Calculated properties

BaCaAu [P21/c, no. 14] by r²SCAN => volume per atom 39 A^3/atom
Sc3CoIr2 [Cmmm, no. 65] by r²SCAN => volume per atom 16 A^3/atom
Rh6Zn5As [Immm, no. 71] by r²SCAN => volume per atom 13 A^3/atom
MoO3 [P-1, no. 2] by r²SCAN => volume per atom 13 A^3/atom; vs lab value: MoO3 (Pnma): volume 12.68 Å³/atom (diffraction)
BaNp4O12 [C2/m, no. 12] by r²SCAN => volume per atom 18 A^3/atom
AgInGa11 [C2/m, no. 12] by r²SCAN => volume per atom 19 A^3/atom
Ti9Nb4Al11 [Cmmm] by r²SCAN => volume per atom 16 A^3/atom
SrAuP [P63/mmc, no. 194] by r²SCAN => volume per atom 23 A^3/atom
Rb2PdRh2S4 [Fmmm] by r²SCAN => volume per atom 24 A^3/atom
Mg3AgGa2 [P4/mmm, no. 123] by r²SCAN => volume per atom 18 A^3/atom
Li3TcH7 [P1, no. 1] by r²SCAN => volume per atom 8 A^3/atom
Ba3Sr2InAl5 [P-6m2, no. 187] by r²SCAN => volume per atom 32 A^3/atom
Li2Tl3NpF9 [P-3m1] by r²SCAN => volume per atom 16 A^3/atom
ZnFeRhO4 [Imma, no. 74] by r2SCAN+U => volume per atom 11 A^3/atom
SrTaS3 [Pnma, no. 62] by r²SCAN => volume per atom 21 A^3/atom
CsKHfSe3 [C2/c, no. 15] by r2SCAN+rVV10 => volume per atom 34 A^3/atom
Ni2BiTe [Pbcm, no. 57] by r²SCAN => volume per atom 19 A^3/atom
Ba2LaUO6 [I4/m, no. 87] by r2SCAN+U => volume per atom 18 A^3/atom
WPd7 [I4/mmm, no. 139] by r²SCAN => volume per atom 15 A^3/atom
Sr7Ge3N2 [Cmmm, no. 65] by r²SCAN => volume per atom 27 A^3/atom
LaY2Ga4 [Immm, no. 71] by r²SCAN => volume per atom 24 A^3/atom
Ce8CoS17 [C2/m, no. 12] by r²SCAN => volume per atom 22 A^3/atom
Ca3Pd7P4 [C2/m] by r²SCAN => volume per atom 17 A^3/atom
NpS2 [Fm-3m, no. 225] by r²SCAN => volume per atom 23 A^3/atom